formula, symmetry, functional, result, measured
La₂Hf₂O₇ pyrochlore, -, r2SCANh, E_form -3.88 eV atom⁻¹, -
Br6 Pu1 U1, P-6, r2SCAN+rVV10, V/N 29.8 A^3/atom, -
Ba2 Cl1 Cu1 O2, R3m, r2SCAN+rVV10, V/N 24.7 A^3/atom, Ba2 Cl1 Cu1 O2 (R-3m): volume = 24.99 Å³/atom (diffraction)
Lu5 Pb3, P6₃/mcm, DFT-r2SCAN, volumetric mass density 11.49 g cm⁻³; energy relative to competing phases -73 meV per atom; atomisation energy per atom 4.35 eV atom⁻¹; Fermi-level density of states 0.49 per eV per atom, -
I4 Pd1 Pt1, C2/c, optB86b-vdW, V/N 31.6 A^3/atom, -
Be2 C1 O4, I-42d, DFT-PBE, bulk elastic modulus 217 GPa, -
Cr1 O4 Sr1, I4₁/a, DFT-r2SCAN, net magnetic moment μ 0.00 μ_B/atom, -
Ba2 Bi2 Mn1 O6, Imm2, DFT-r2SCAN, E_form -2.01 eV atom⁻¹, -